DFT results

N12 predicts that a (100)-oriented surface of Cs2Sb (Pnma) (16.0-Å-thick slab) has an ionization energy of 1.2 eV.
PBEsol predicts that the (110) surface of Al2GeSe (I-42d) (4.1 Å film) has an ionization energy of 5.2 eV.
optB88-vdW gives a (001)-oriented surface of CsAuSe2S (C2/c) (14.1-Å-thick slab) an ionization energy of 5.0 eV.
PBEsol+D3 predicts that a (110)-oriented surface of Sr4O3F2 (C2/m) (10.2-Å-thick slab) has an ionization energy of 3.3 eV.
PBEsol+D3(BJ) gives a sheet of LiAlP2S6 an ionization energy of 6.5 eV.
PBEsol gives a (001)-oriented surface of SnSSe (F-43m) (10.6-Å-thick slab) an ionization energy of 5.7 eV.
HLE17 gives a (11-20)-oriented surface of KNCO (R3m) (6.2-Å-thick slab) an ionization energy of 6.9 eV.
LDA gives neutral antisite sulfur on the selenium sublattice (S_{Se}) (3-fold site) in a sheet of Sb6S4Se2Te3 (30 atoms per supercell) (remark: doubtful) an ionization energy of 5.2 eV.
PBEsol predicts that a (010)-oriented surface of ordered CdS0.6Se0.4 (Cm) (6.3-Å-thick slab) has an ionization energy of 5.8 eV.
r2SCAN predicts that a (100)-oriented surface of ordered InP0.2As0.8 (Imm2) (8.6-Å-thick slab) has an ionization energy of 5.2 eV.
In the lab, GeS (orthorhombic layered, Pnma) shows an ionisation energy of 5.74 eV (XPS). v2-sregTM gives a sheet of germanium monosulfide (P6_3mc) (1-layer-thick film) (remark: doubtful) an ionization energy of 6.7 eV.
PBEsol+D3(BJ) predicts that a (010)-oriented surface of Cs2PbZn2S4 (C2/m) (6.1-Å-thick slab) has an ionization energy of 2.9 eV.
HSE06 predicts that a (100)-oriented surface of Nb2TiVO8 (Imm2) (10.0-Å-thick slab) (remark: doubtful: a label or description may not fit the structure that was computed) has an ionization energy of 5.4 eV.
PBEsol predicts that a (11-20)-oriented surface of CeTi2O6 (P-31m) (7.6-Å-thick slab) has an ionization energy of 6.8 eV.
PBEsol predicts that a (11-20)-oriented surface of CaMg2PBi (P3m1) (4.5-Å-thick slab) has an ionization energy of 4.4 eV.
optPBE-vdW predicts that a (110)-oriented surface of Rb2KOCl (Cmcm) (3.9-Å-thick slab) has an ionization energy of 2.3 eV.
rVV10 predicts that a sheet of GeRhTe3 (R-3) (2L) has an ionization energy of 5.0 eV.
TASK predicts that the (11-20) surface of In2Al3P4Sb (R3m) (4.1 Å film) has an ionization energy of 5.9 eV.
r2SCAN gives an yttrium atom occupying a scandium lattice site (Y_{Sc}) in a sheet of scandium triiodide (1 of 8 replaced) an ionization energy of 6.6 eV.
r2SCAN gives the (10-10) surface of NaGeSb (P63mc) (3.5 Å film) an ionization energy of 4.7 eV.
r²SCAN+D4 predicts that the (001) surface of NaCuF3 (Pnma) (5.4 Å film) has an ionization energy of 6.6 eV.
PBEsol predicts that the (100) surface of Ca2CdSbBi (Cmc21) (9.3 Å film) has an ionization energy of 4.0 eV.
r²SCAN+D4 predicts that a (11-20)-oriented surface of ordered Ba0.5Sr0.5Te (R3m) (11.7-Å-thick slab) has an ionization energy of 4.3 eV.
LDA predicts that a (100)-oriented surface of Ca3HfZr2N6 (C2/m) (7.0-Å-thick slab) has an ionization energy of 3.5 eV.
MS1 predicts that a sheet of MgVI4 (P2/m) (1-layer-thick film) has an ionization energy of 5.3 eV.
MS0 predicts that the (110) surface of PbSn2S2Se (Cmc21) (17.0 Å film) (remark: doubtful: the cells may differ in a second way, such as a distortion that only some of them made, so their differences needn't come from the stated change) has an ionization energy of 4.7 eV.
HISS gives a (110)-oriented surface of Mg2Si3O8 (C2/m) (14.2-Å-thick slab) an ionization energy of 9.2 eV.
r²SCAN+rVV10 predicts that a sheet of CoC4N2H4Cl2 (remark: doubtful: the cell isn't fully relaxed) has an ionization energy of 5.2 eV.
r²SCAN+rVV10 predicts that a (11-20)-oriented surface of HNiOCl (P6_3mc) (6.6-Å-thick slab) has an ionization energy of 6.8 eV.
optB88-vdW gives a (010)-oriented surface of Ba2Se3 (P-1) (4.9-Å-thick slab) an ionization energy of 4.2 eV.
LDA gives a sheet of AgGaP2S6 (C2) (2L) an ionization energy of 5.8 eV.
HSE06 gives a (11-20)-oriented surface of Cs4BeP2 (R-3m) (9.0-Å-thick slab) an ionization energy of 2.5 eV.